The neutral point defect Vac_Zn in MgCdZn₂O₄ (space group P4̄2m, tetragonal) (32-site supercell) was studied in DFT (PBEsol), where its net spin moment of the cell equals 1.927 μB and its largest spin moment on one atom equals 0.234 μB. Within HSE06 hybrid DFT, AgAlSiTe₂Se₂ (space group C2, monoclinic) is found to have a shear modulus (Hill average) of 18.30 GPa, a Young's modulus (Hill average) of 45.91 GPa, an energy of mixing from AgAlSiTe4 and AgAlSiSe4 in the I-4 structure of 11.52 meV/atom, a Poisson's ratio (Hill average) of 0.255, a longitudinal speed of sound in a polycrystal of 3.377 km/s and a transverse speed of sound in a polycrystal of 1.938 km/s. Within r2SCAN meta-GGA, a (100) slab of YPd₅Al₂ (space group I4/mmm, tetragonal) (8.2 Å thick) is found to have a mean distance to the nearest neighbour of 2.589 Å, a distance between the film's outermost nuclei of 6.405 Å and a shortest distance between two atoms of 2.477 Å. Within DFT (PBEsol), the (10-10) surface of W2Fe3P (space group P63/mmc) (4.1 Å film) is found to have a surface energy of 3.54 J/m2. A (110) slab of Hf₄ZrC₅ (space group I4/mmm, tetragonal) (6.9 Å thick) was studied in HSE12s, where its calculated band gap equals 0.00 eV. Within v2-sregTM, Fe₂Ga₂S₅ (space group P3̄m1, trigonal) (remark: not the ground state) is found to have a density of states within about 0.2 eV of the Fermi level of 0.487 states/eV per atom, a spin polarisation near the Fermi level of -63.74 % and a largest spin moment on one atom of 3.427 μB. Within HSE06 hybrid DFT, the (11-20) surface of NiAs-type BaO (space group P63/mmc) (7.5 Å film) is found to have a surface energy of 0.47 J/m2. calcium silicon nitride (CaSiN₂) (space group I4̄2d, tetragonal) was studied in DFT (PBEsol), where its volume equals 11.9 Å³/atom. When CaSiN2 (Pbca) is measured, the volume is 12.11 Å³/atom (150 K, diffraction). Within HSE06 hybrid DFT, Cd₆SSe₂Te₃ (space group C222, orthorhombic) is found to have a calculated widest gap near the Fermi level of 1.331 eV and a calculated gap between filled and empty levels of 1.331 eV. The point defect Au_Ta (site 1 of 2) in 4Hb-tantalum disulfide (1/12 substitution) was studied in r2SCAN+rVV10+SOC, where its density of states within about 0.4 eV of the Fermi level equals 0.492 states/eV per atom. KAsF6 (space group C2/m) was studied in PET-MAD-S 1.6 (machine-learned potential), where its energy of formation equals -2.64 eV/atom. The point defect Sr_Hf in hafnium germanate (HfGeO₄) (space group I4₁/a, tetragonal) (1/4 substitution) was studied in vdW-DF, where its net spin moment of the cell equals 2 μB and its largest spin moment on one atom equals 0.265 μB. Within HISS, a (110) slab of NbRh₈ (space group I4/mmm, tetragonal) (11.4 Å thick) is found to have a calculated band gap of 0.00 eV. The neutral point defect Taᵢ in TaNb₂WSe₈ (space group Pmm2, orthorhombic) (24-site supercell) was studied in r2SCAN+D3(BJ), where its density of states within about 0.4 eV of the Fermi level equals 0.284 states/eV per atom. The neutral point defect Vac_As (site 1 of 2) in cadmium diarsenide (CdAs₂) (space group P4₁2₁2, tetragonal) (24-site supercell) was studied in r2SCAN meta-GGA, where its mean outward shift of the defect site's first shell of neighbours equals -0.027 Å and its largest shift of a host atom equals 0.638 Å. A neutral Sn-on-Ge antisite (next to 1 Si and 3 Sn) in Si2GeSn (space group P3m1) (36-atom cell, from the pure elements) was studied in OFR2 (remark: doubtful: it includes the strain energy of another functional's geometry), where its defect formation energy equals 0.49 eV. Within MACE-MPA-0 (machine-learned potential), SrZn₂Al₅ (space group Immm, orthorhombic) is found to have a lowest optical phonon at the zone centre (negative if imaginary) of 74.15 cm⁻¹. Mg₂ZnCd₃SeSTe₄ (space group Cm, monoclinic) was studied in DFT (PBEsol), where its volume equals 29.8 Å³/atom. BaCaCu₂Si₂ (space group P3̄m1, trigonal) was studied in AM05 (remark: without LO-TO splitting), where its top optical phonon equals 303 cm-1. A (112̄0) slab of Nb₂GaN (space group P6₃/mmc, hexagonal) (7.8 Å thick) was studied in r2SCAN meta-GGA, where its density of states within about 0.2 eV of the Fermi level equals 0.593 states/eV per atom. The neutral point defect Vac_P (site 1 of 6) in In₂GaP₃ (space group Cm, monoclinic) (36-atom cell, chemical potentials of the pure elements) was studied in MACE-MPA-0 (machine-learned potential), where its defect formation energy equals 2.39 eV. A (001) slab of LaPd₂Au (space group Pmma, orthorhombic) (20.5 Å thick) was studied in vdW-DF, where its calculated band gap equals 0.00 eV. The neutral point defect Vac_C (next to 2 Nb) in Y₂Nb₂C₃ (space group P1̄, triclinic) (35-atom cell, chemical potentials of the pure elements) was studied in optB88-vdW (remark: doubtful: it includes the strain energy of another functional's geometry), where its defect formation energy equals 1.90 eV. Within MS2, the point defect As_Sb (site 1 of 2) in Sc₈BiSb₅ (space group I4̄, tetragonal) (1/10 substitution) is found to have a density of states within about 0.4 eV of the Fermi level of 0.929 states/eV per atom.